M06-SX predicts that La2P4O8BrCl in I4/mmm, no. 139 has a computed bandgap energy of 0.74 eV.
EV93 predicts that WHfS2Te2 in P-3m1, no. 164 (-1% equibiaxial strain in (0001)) has a computed bandgap energy of 0.00 eV.
HSE03 predicts that C26H12Br4GaS14 in P21/m, no. 11 ((001) in-plane biaxial strain of +1.6%, no out-of-plane cell relaxation) has a computed bandgap energy of 0.00 eV.
HSE06 gives the Cs-K-Mg-Pb compound CsKMgPb in P21/m, no. 11 a computed bandgap energy of 0.33 eV.
r²SCAN predicts that the Y-Co-Ni-Sn compound YCoNi3Sn6 in Cm, no. 8 (-1% equibiaxial strain in (001)) has a computed bandgap energy of 0.00 eV.
HSE06 predicts that the cobalt iron nitride CoFe3N4 in Pc, no. 7 has a computed bandgap energy of 0.00 eV.
rVV10 predicts that C10H8Br2F2N2Pd in P-1, no. 2 (pressure: 1 GPa) has a computed bandgap energy of 2.21 eV.
SG4 gives the nickel germanide Ni2Ge in P-62m, no. 189 (+2% equibiaxial strain in (0001)) a computed bandgap energy of 0.00 eV.
HSE06 gives the Ir-Co compound IrCo5 in P-62m, no. 189 (under +1.2% shear between [1-100] and [0001]) (remark: doubtful: the cell isn't fully relaxed) a computed bandgap energy of 0.00 eV.
SCAN0 gives Cs2CoSeSF in Cm, no. 8 a computed bandgap energy of 2.92 eV.
HSE06 predicts that the iron aluminum silicide Fe5Al2Si in Fmmm, no. 69 has a computed bandgap energy of 0.00 eV.
DD-RSH-CAM predicts that naphthalene (C10H8) has a computed bandgap energy of 5.43 eV. In experiments on it, the optical gap is 3.9 eV (lowest singlet exciton).